| formula | symmetry | case | method | V/N [Å^3/atom] | measured |
|---|---|---|---|---|---|
| Na2Pt | P6_3/mmc | - | optB88-vdW | 21.0 | - |
| As2BSb | P-3m1 | - | LDA | 18.6 | - |
| CdSeTeZn | R3m | under uniaxial strain of +1% in the [1-100] direction | PBEsol | 28.2 | - |
| MgSe2Zn | P3m1 | P3m1 site ordering, fraction of unlike pairs = 38% | PBE | 25.2 | - |
| IrO4Sr2 | I4/mmm | - | LDA | 13.2 | IrO4Sr2 (I41/acd): volume 13.89 Å³/atom (diffraction) |
| rocksalt SeY | - | -3% biaxial strain parallel to (001) | PBEsol | 21.7 | unstrained SeY (Fm-3m): volume 23.19 Å³/atom (diffraction) |
| Co5Mn2Ni | P4/mmm | - | PET-OMat-S (machine-learned potential) | 10.8 | - |
| GeNa2Se6W | R3 | - | PET-OMat-S (machine-learned potential) | 26.8 | - |